DFT results

TASK predicts that MgLuCuP2 in P3m1 has a mh* (harmonic average over directions) of 0.268 m0.

DD-PBE0 gives BiLaBa2O6 in R-3 a computed bandgap of 4.24 eV. Experiment gives BiLaBa2O6 (C2/m) a band gap of 1.6 eV (optical absorption).